First-principles data

Task: estimate the TASK result for lead-site indium (In_Pb) (site 1 of 2) in LiScPb2O6 (R3) (7.14% In doping).
Answer: net spin moment of the cell 1 μB and largest spin moment on one atom 0.148 μB

Task: estimate the PBEsol result for ZnWO4 (zinc tungsten oxide) (I41/a).
Answer: volume 10.9 Å³/atom
In the lab, ZnWO4 (P2/c) shows a volume of 11.03 Å³/atom (diffraction).

Q: What does HSE06 give for InAlGaAs2Sb (P1)?
A: The hole mass (harmonic mean over directions) is 0.148 m_e and the energy of mixing from InAl2As2Sb and InGa2As2Sb in the Cm structure is 1.495 meV/atom.

Task: estimate the vdW-DF-C09 result for hafnium-site bismuth (Bi_Hf) in HfS3 (hafnium trisulphide) (P21/m) (1 out of 8) (remark: doubtful: the moment doesn't fit the electron count, so bands are partly filled on this k-mesh).
Answer: net spin moment of the cell 0.875 μB and largest spin moment on one atom 0.151 μB

Q: What does HSEsol give for the (100) surface plane of SrGaN (P4/nmm) (film 3.8 angstroms in thickness) (remark: doubtful: this k-mesh is coarse for a metal)?
A: The electron affinity is 1.45 eV.

Q: What does PET-MAD-S 1.6 (machine-learned potential) give for a neutral platinum antisite on the palladium site (Pt_Pd) in Hf2Pt3Pd3 (P63/mmc) (32 atoms per supercell, pure elements as reference)?
A: The defect formation energy is -0.33 eV.

Task: estimate the HLE16 result for Sr2PrSbO6 (P21/c).
Answer: largest spin moment on one atom 2.132 μB

Task: estimate the MS1 result for Ta3Ni2 (I4/mmm).
Answer: density of states within about 0.4 eV of the Fermi level 0.774 states/eV per atom

Task: estimate the r2SCAN result for CsCuF3 (I4/mcm).
Answer: density of states within about 0.2 eV of the Fermi level 0.198 states/eV per atom

Task: estimate the HSE06 result for the (001) surface of Na4UO5 (I4/m) (6.9 Å film).
Answer: calculated band gap 3.74 eV

Task: estimate the r2SCAN+D3(BJ)-ATM result for La4Pt (I4/m) (remark: doubtful: the average over energy may be far from the value at the Fermi level itself, and can even change the other way).
Answer: density of states within about 0.4 eV of the Fermi level 1.193 states/eV per atom

Q: What does PBEsol give for palladium-site copper (Cu_Pd) in half-Heusler DyPdBi (1 out of 8)?
A: The lattice constant a is 6.642 Å, the mean distance from the doped site to its 8 nearest neighbours is 2.868 Å and the change in volume per atom is -0.272 %.

Q: What does r2SCAN give for the (110) surface plane of MgIn2Ga (I-4m2) (film 6.6 angstroms in thickness)?
A: The surface energy is 0.54 J/m2.

Q: What does PBEsol give for the (101) surface plane of ZrNb2N (P4/nmm) (film 9.4 angstroms in thickness)?
A: The calculated band gap is 0.00 eV.

Q: What does PBEsol give for the (11-20) surface plane of hexagonal gadox (P-3m1) (film 7.6 angstroms in thickness)?
A: The largest spin moment on one atom is 6.829 μB.

Task: estimate the PBEsol result for the (110) surface plane of Ti4AgZn (P4/mmm) (film 4.2 angstroms in thickness).
Answer: surface energy 1.95 J/m2

Q: What does LDA give for CuSbSnS4 (Imma)?
A: The density of states within about 0.4 eV of the Fermi level is 0.265 states/eV per atom.

Q: What does r2SCAN+D3(BJ)-ATM give for 211 MAX phase Ti2AlC?
A: The density of states within about 0.4 eV of the Fermi level is 0.359 states/eV per atom.

Task: estimate the HSE06 result for MgZnTe2 (Pnma).
Answer: energy of formation -0.73 eV/atom

Q: What does PBEsol give for the (11-20) surface plane of CoPdNi3 (R3m) (film 5.1 angstroms in thickness)?
A: The work function is 4.65 eV.

Task: estimate the r2SCAN result for a neutral Si vacancy in Ba2Au3Si (Pmm2) (24-atom cell).
Answer: mean outward shift of the defect site's first shell of neighbours 0.270 Å and largest shift of a host atom 0.315 Å

Task: estimate the r2SCAN result for a neutral missing silicon atom (v_Si) (6-fold site) in Ni3Si4 (P-1) (35-atom supercell, Ni-rich conditions).
Answer: defect formation energy 1.62 eV

Task: estimate the PBEsol result for Zr4SnC2Se (P-6m2).
Answer: density of states within about 0.2 eV of the Fermi level 0.371 states/eV per atom, shear modulus (Hill average) 99.81 GPa, Young's modulus (Hill average) 244.7 GPa, elastic constant C11 261.8 GPa, elastic constant C12 75.17 GPa and elastic constant C13 97.36 GPa

Task: estimate the SOGGA result for the (110) surface plane of MnFe2CoNi2 (P4/mmm) (film 5.2 angstroms in thickness).
Answer: net moment 2.09 μB/atom

Task: estimate the r2SCAN result for tungsten-site hafnium (Hf_W) (5-fold site) in La2W2O9 (P-1) (1 out of 4).
Answer: net spin moment of the cell 2 μB and largest spin moment on one atom 0.671 μB

Q: What does optB88-vdW give for gold-site antimony (Sb_Au) in Nb3Au2 (I4/mmm) (1 out of 10)?
A: The density of states within about 0.4 eV of the Fermi level is 0.622 states/eV per atom.

Task: estimate the WC result for the (010) surface plane of TiIr (Cmcm) (film 12.2 angstroms in thickness).
Answer: density of states within about 0.4 eV of the Fermi level 1.007 states/eV per atom

Task: estimate the GAM result for a freestanding sheet of V2CrS6 (C2/m) (1-layer-thick film).
Answer: net moment 0.45 μB/atom

Q: What does BEEF-vdW give for Y2ScRh3 (P4/mmm)?
A: The density of states within about 0.4 eV of the Fermi level is 0.509 states/eV per atom.

Q: What does PBEsol give for zinc-site aluminum (Al_Zn) in RhPt2Zn4 (I4/mmm) (6.25% Al doping)?
A: The density of states within about 0.4 eV of the Fermi level is 0.291 states/eV per atom.

Q: What does r2SCAN+rVV10 give for a neutral gallium antisite on the scandium site (Ga_Sc) (site 1 of 2) in Y3Sc2GaN6 (Cm) (36 atoms per supercell, pure elements as reference)?
A: The defect formation energy is 4.43 eV.

Task: estimate the rVV10 result for Sc substituting for W (next to 2 S and 4 Se) in W3ReSSe7 (P1) (1 in 6) (remark: doubtful: the cell's symmetry or starting geometry may have kept it from a lower structure).
Answer: substitution energy -1.23 eV